In experiments on MoTe2 (P63/mmc), the volume is 24.96 Å³/atom (diffraction). r²SCAN+rVV10 gives beta-molybdenum ditelluride a volume per atom of 26.1 A^3/atom. Measurements on Ti5Te4 (I4/m) find a volume of 21.65 Å³/atom (diffraction). DFT (r2SCAN) gives the titanium telluride Ti₅Te₄ (space group I4/m, no. 87) a volume per atom of 23.2 A^3/atom. DFT (r2SCAN) predicts that a random mixed crystal of Cu₂Cd₀.₇₅Co₀.₂₅SnS₄ (space group I-42m, no. 121) has a volume per atom of 20.7 A^3/atom. DFT (r2SCAN) gives a random mixed crystal of TaₓCr₁₋ₓSi₂ (x = 0.722) (space group P6₂22, no. 180) a volume per atom of 13.8 A^3/atom. DFT (r2SCAN) gives a random mixed crystal of RhₓHf₁₋ₓSn (x = 0.5) (space group P2₁3, no. 198) (remark: The cell didn't keep the structure that is given, since its atoms moved up to 1.2 Å from their sites and it was strained by 5%, so its values are those of a distorted form) a volume per atom of 20.6 A^3/atom. r²SCAN+rVV10 gives CuAsBr (space group R-3m) a volume per atom of 22.9 A^3/atom. DFT (r2SCAN) gives a random alloy of LuNb0.25Ta0.75O4 (space group C2/c) a volume per atom of 11.8 A^3/atom. Experimentally, BaSbSe2F (P-1) has a volume of 26.88 Å³/atom (293 K, diffraction). r²SCAN+rVV10 gives BaSbSe2F (space group P-1) a volume per atom of 27.1 A^3/atom. Experiment gives ZrSiO4 (I41/a) a volume of 9.81 Å³/atom (diffraction). DFT (r2SCAN) predicts that reidite (zirconium orthosilicate) (space group I4₁/a, no. 88) has a volume per atom of 9.9 A^3/atom. DFT (r2SCAN) predicts that a random mixed crystal of GaₓB₁₋ₓN (x = 0.969) (space group F-43m, no. 216) has a volume per atom of 11.2 A^3/atom. r²SCAN+rVV10 predicts that a random mixed crystal of PbₓSr₁₋ₓS (x = 0.745) (space group Fm-3m, no. 225) has a volume per atom of 26.5 A^3/atom. r²SCAN+U predicts that a random mixed crystal of (VₓIn₁₋ₓ)₂O₃ (x = 0.25) (space group R-3c, no. 167) has a volume per atom of 12.1 A^3/atom. r²SCAN+rVV10 gives a random mixed crystal of ZnSn(As₁₋ₓPₓ)₂ (x = 0.75) (space group I-42d, no. 122) a volume per atom of 23.0 A^3/atom. r²SCAN+U gives a random mixed crystal of CaₓY₁₋ₓVO₃ (x = 0.5) (space group Pnma, no. 62) a volume per atom of 11.0 A^3/atom. DFT (r2SCAN) gives the magnesium vanadium oxide MgV₆O₁₅ (space group Cm, no. 8) a volume per atom of 11.7 A^3/atom. Experimentally, V2Te2O7F2 (P-1) has a volume of 13.18 Å³/atom (293 K, diffraction). r²SCAN+U+rVV10 gives V2Te2O7F2 (space group P-1) a volume per atom of 12.7 A^3/atom.